Within LDA+U, an Au-for-Ni substitution (Au_Ni) in Ni1 O1 (Fm-3m) (x_Au = 12.5%) (remark: not the ground state) is found to have a total spin moment ms of the cell of 13 Bohr magnetons and a maximum local spin moment of 1.784 Bohr magnetons.
Within r2SCAN+D3(BJ)-ATM, BaRhCu2 (R3m) is found to have an electronic density of states near the Fermi level (within about 0.4 eV) of 0.528 states/eV per atom.
A Cu-for-Li substitution (Cu_Li) (site 2 of 2) in hexagonal LiO (x_Cu = 25%) was studied in r²SCAN, where its length of lattice vector a equals 2.965 Å, its c equals 8.658 Å and its average distance from the impurity site to the 6 nearest atoms equals 2.086 Å.
A Nb-for-Zr substitution (Nb_Zr) (site 1 of 2) in B2 Co3 Zr1 (R-3m) (1-in-6 replacement) was studied in r²SCAN, where its electronic density of states near the Fermi level (within about 0.4 eV) equals 0.525 states/eV per atom.
Mo1 Si1 V2 (P4_2/mmc) was studied in PBEsol, where its V/N equals 13.2 Å³/atom.
Co4 Pt3 (I4/mmm) was studied in PBEsol+DMFT, where its largest screened d-shell local moment in the paramagnetic phase equals 1.233 Bohr magnetons, its largest instantaneous d-shell magnetic moment equals 1.781 Bohr magnetons and its quasiparticle mass renormalisation equals 3.024.
Within r2SCAN+rVV10, BaSrCd2Cr4O16 (P-4m2) (remark: doubtful) is found to have a hole eff. mass (directional harmonic avg.) of 2.190 m_e.
A Hg-for-Zn substitution (Hg_Zn) in Cd2 S1 Se2 Zn1 (P3m1) (1-in-4 replacement) was studied in DD-r2SCANH, where its calculated maximum bandgap in the neighbourhood of the Fermi energy equals 1.987 eV and its calculated gap between the highest occupied and lowest unoccupied levels equals 1.987 eV.
Be2 Cd1 S4 Te4 Zn5 (Cm) was studied in PBEsol, where its V/N equals 22.7 Å³/atom.
Within PBEsol, Si substituting for P in Cu3PSe4 (I-42m) (1 in 4) is found to have a substitutional energy of -1.22 eV.
Within vdW-DF-cx, the (100) facet of Hf1 Pt1 Zn1 (Cmcm) (d_slab = 8.6 Å) is found to have an electron work function of 4.02 eV.
Al1 Nb1 O5 Sr1 (C2/c) was studied in HSE06, where its calculated maximum bandgap in the neighbourhood of the Fermi energy equals 4.732 eV and its calculated gap between the highest occupied and lowest unoccupied levels equals 4.732 eV.
Within r²SCAN, a neutral Sr vacancy (site 1 of 2) in Sr2CaSnTe4 (P2/m) (32-atom cell) is found to have a total spin moment ms of the cell of 0.010 Bohr magnetons and a maximum local spin moment of 0.045 Bohr magnetons.
Within r2SCAN+D3(BJ), Au1 Br1 Ga1 I3 (P1) (remark: doubtful) is found to have an electron effective mass m* of 0.43 m_e.
Zn2BiSbN4 (Pmn21) was studied in MACE-MPA-0+D3(BJ) (machine-learned potential), where its K0 equals 127 GPa.
Within EAM (force field), CoPtCu4 (P-3m1) is found to have a V/N of 12.1 Å³/atom.
Within N12, a Se-for-I substitution (Se_I) (site 2 of 4) in I3 Mo1 (Pmmn) (1-in-24 replacement) (remark: doubtful: it includes the strain energy of another functional's geometry) is found to have a substitutional energy of 0.10 eV.
Within HSE06, Hf2NbC3 (I4/mmm) is found to have an electronic density of states near the Fermi level (within about 0.4 eV) of 0.181 states/eV per atom.
Within MS0, a Re-for-W substitution (Re_W) in Al5 W1 (P6_322) (1-in-6 replacement) (remark: doubtful: it includes the strain energy of another functional's geometry) is found to have a substitutional energy of -0.27 eV.
Within r²SCAN, a Mo-for-Ta substitution (Mo_Ta) in C5 Si3 Ta1 Ti1 (P3m1) (1-in-4 replacement) is found to have a substitutional energy of 0.92 eV.
Within LDA, Bi substituting for Hg (site 2 of 2) in MgHgZnS3 (P3m1) (1 in 8) (remark: doubtful: the moment doesn't fit the electron count, so bands are partly filled on this k-mesh) is found to have a total spin moment ms of the cell of 0.555 Bohr magnetons and a maximum local spin moment of 0.033 Bohr magnetons.
The (100) facet of Ba1 Ge1 Ni1 (P4/nmm) (d_slab = 10.3 Å) was studied in PET-OMat-S (machine-learned potential), where its surface formation energy equals 0.51 J m-2.
Within SOGGA, a neutral I-on-Te antisite defect (I_Te) in Br4 I2 K2 Te1 (C2/m) (36-atom supercell, referenced to the pure elements) (remark: doubtful: it includes the strain energy of another functional's geometry) is found to have a defect formation energy of 2.14 eV.
Within PET-OMAD-S (machine-learned potential), Be1 Mg2 S1 Se1 Te1 (Cm) is found to have a G_Hill of 18.45 GPa, a VRH Young's modulus of 49.27 GPa, a highest Γ-point phonon frequency of the simulation cell of 524.2 cm-1, a ΔH_mix relative to BeMg2Te2Se (Cm) and BeMg2SeS2 (Cm) of -16.86 meV/atom, a νH of 0.336 and a longitudinal sound speed in the polycrystalline material of 4.633 km s⁻¹.
Ag2 I6 Te1 (P-31m) was studied in HSE06+D3, where its V/N equals 37.6 Å³/atom.
Within HSE06, a Ge-for-vanadium substitution (Ge_V) in Cl6 Cs1 V1 (F-43m) (1-in-4 replacement) (remark: doubtful: it includes the strain energy of another functional's geometry) is found to have a substitutional energy of 3.47 eV.
In the lab, Ba2MgSi2O7 (P-421m) shows a = 8.204, c = 5.406 Å (single crystal, single-crystal X-ray diffraction). In the lab, Ba2MgSi2O7 (phase not stated) shows a density of 4.26 g/cm³ (Eu-doped). Within HSE06, Ba2MgSi2O7 (P-421m) is found to have a length of lattice vector a of 8.212 Å, a c of 5.426 Å, a theoretical density of 4.240 g/cc, a mean NN distance of 1.826 Å and a mean nearest-neighbour (NN) distance of barium for a coordination number of 8 of 2.799 Å.
Sb substituting for Ge in Cu2HgGeSe3Te (Cm) (1 in 4) was studied in vdW-DF3-opt2, where its electronic density of states near the Fermi level (within about 0.4 eV) equals 0.205 states/eV per atom.
Within PET-OMat-S (machine-learned potential), the (10-10) facet of Ga2 Ge1 Mn2 (P-3m1) (d_slab = 7.1 Å) is found to have a surface formation energy of 1.33 J m-2.
Within HSEsol, Bi1 Ni2 Sb1 Sc2 (R3m) is found to have a calculated maximum bandgap in the neighbourhood of the Fermi energy of 0.323 eV and a calculated gap between the highest occupied and lowest unoccupied levels of 0.323 eV.
Within MVS, Hf6 Nb1 Sn2 (P31m) is found to have an electronic density of states near the Fermi level (within about 0.4 eV) of 0.599 states/eV per atom.
Within SevenNet-0 (machine-learned potential), LiNbO3-type ZnSnO3 is found to have a G_Hill of 65.00 GPa, a VRH Young's modulus of 172.9 GPa, a second-order elastic constant C11 of 281.4 GPa, a second-order elastic constant C12 of 144.5 GPa, a second-order elastic constant C13 of 116.4 GPa and a second-order elastic constant C33 of 223.7 GPa.